According to SevenNet-0 (machine-learned potential), Co2Ru3Nb [P-6m2] (remark: without LO-TO splitting) has a highest Γ-point phonon frequency of 254 cm⁻¹. According to PET-MAD-S 1.6 (machine-learned potential), SrLa3Al8 [P3m1] (remark: without LO-TO splitting) has a highest Γ-point phonon frequency of 245 cm⁻¹. Experimentally, BiPO4 (P21/c) at ambient pressure has a highest zone-centre phonon of 1076 cm⁻¹ (FTIR of powder). According to r2SCAN meta-GGA, BiPO4 [Cmcm] (P = 6 GPa) (remark: without LO-TO splitting) has a highest Γ-point phonon frequency of 1083 cm⁻¹. At the DFT (PBEsol) level, TlNO3 [R3m] (remark: without LO-TO splitting) shows a highest Γ-point phonon frequency of 1338 cm⁻¹. At the r2SCAN meta-GGA level, ordered In0.8Al0.2N [Imm2] (remark: without LO-TO splitting) shows a highest Γ-point phonon frequency of 681 cm⁻¹. According to DFT (PBEsol), thiogallate-type Al2CdSe4 (constrained to the MgAl2Se4 lattice) (remark: without LO-TO splitting) has a highest Γ-point phonon frequency of 373 cm⁻¹. According to r2SCAN+D3(BJ), ordered In0.75Ga0.25Se [R3m] (biaxially strained by +3% in the (0001) plane) (remark: without LO-TO splitting) has a highest Γ-point phonon frequency of 249 cm⁻¹. According to DFT-LDA, InRbO2 [R-3m] (remark: without LO-TO splitting) has a highest Γ-point phonon frequency of 482 cm⁻¹. According to HSE12, Pt2ZnSi2 [C2/m] (remark: without LO-TO splitting) has a highest Γ-point phonon frequency of 459 cm⁻¹. At the r2SCAN meta-GGA level, Ga2VTa [Amm2] (biaxially strained by +1.6% in the (001) plane) (remark: without LO-TO splitting) shows a highest Γ-point phonon frequency of 301 cm⁻¹. At the r2SCAN meta-GGA level, LaLuCo2Si2 [Imma] (-2.4% uniaxial strain along [100]) (remark: without LO-TO splitting) shows a highest Γ-point phonon frequency of 421 cm⁻¹. According to DFT (PBEsol), Rb4CdP2 [R-3m] (remark: without LO-TO splitting) has a highest Γ-point phonon frequency of 341 cm⁻¹. At the MACE-MPA-0+D3(BJ) (machine-learned potential) level, ordered MgS0.25Se0.5Te0.25 [Pmm2] (remark: without LO-TO splitting) shows a highest Γ-point phonon frequency of 343 cm⁻¹. At the CHGNet 0.3.0 (machine-learned potential) level, InCu2 [Cmcm] (biaxially strained by +1% in the (001) plane) (remark: without LO-TO splitting) shows a highest Γ-point phonon frequency of 204 cm⁻¹. At the MACE-MPA-0 (machine-learned potential) level, BaPdO3 [C2/m] (remark: without LO-TO splitting) shows a highest Γ-point phonon frequency of 536 cm⁻¹. According to DFT (PBEsol), ordered InGa0.5Al0.5Sb0.5As2.5 [Cm] (uniaxially strained by +1.5% along [001]) (remark: without LO-TO splitting) has a highest Γ-point phonon frequency of 341 cm⁻¹. Experimentally, unstrained BaO (Fm-3m) has a highest zone-centre phonon of 146 cm⁻¹ (infrared TO mode). At the r2SCAN meta-GGA level, rock-salt BaO [Fm-3m] (+1% biaxial strain in the (110) plane) (remark: without LO-TO splitting) shows a highest Γ-point phonon frequency of 107 cm⁻¹. According to r2SCAN meta-GGA, NbCsBr6 [R-3m] (constrained to the CsNbCl6 lattice) (remark: without LO-TO splitting) has a highest Γ-point phonon frequency of 263 cm⁻¹. At the HSE06 hybrid DFT level, Mn2AuLa [R3m] (remark: not the ground state; without LO-TO splitting) shows a highest Γ-point phonon frequency of 197 cm⁻¹. According to r2SCAN meta-GGA, CsRbK2Cd4As4 [C2/m] (remark: without LO-TO splitting) has a highest Γ-point phonon frequency of 201 cm⁻¹. At the PET-OMAD-S (machine-learned potential) level, HgZn2AsI3 [Pm] (remark: without LO-TO splitting) shows a highest Γ-point phonon frequency of 256 cm⁻¹. According to SevenNet-0 (machine-learned potential), CuV2Ti [F-43m] (remark: without LO-TO splitting) has a highest Γ-point phonon frequency of 224 cm⁻¹. According to vdW-DF-cx, LiVCoAl [F-43m] (+2.4% biaxial strain in the (001) plane, other dimensions held) (remark: without LO-TO splitting) has a highest Γ-point phonon frequency of 500 cm⁻¹. At the DFT (PBEsol) level, AgSbSn [Amm2] (remark: without LO-TO splitting) shows a highest Γ-point phonon frequency of 110 cm⁻¹.